* O5 Ta2 (space group C2/m), at a pressure of 3 GPa: HSE06 onset of strong absorption (10 per μm) 4.670 eV, reflectance at 589 nm 12.84 %, refractive index at 589 nm 2.117, extinction coefficient at 589 nm 0.000, refractive index at 193 nm 2.315, extinction coefficient at 193 nm 0.889; vs measured: O5 Ta2 (phase not stated) at ambient pressure: refractive index 2.28 (at 400 nm)
* Cu8 Sc1 Si8 U3 (space group I4mm): r2SCAN net magnetic moment 0.39 μB/atom
* C1 Cr1 Ti1 (space group R3m): SevenNet-l3i5 (machine-learned potential) bulk modulus 153 GPa
* C18H10Cl2O2S2 (space group P-1), [100] axis strained uniaxially by +0.75%: HSE06+D3 computed smallest direct gap 2.088 eV, energy relative to the unstrained cell -0.016 meV/atom, uniaxial stress, positive in tension 0.031 GPa; vs measured: unstrained C18H10Cl2O2S2 (P-1): optical gap 2.08 eV (295 K, optical spectroscopy)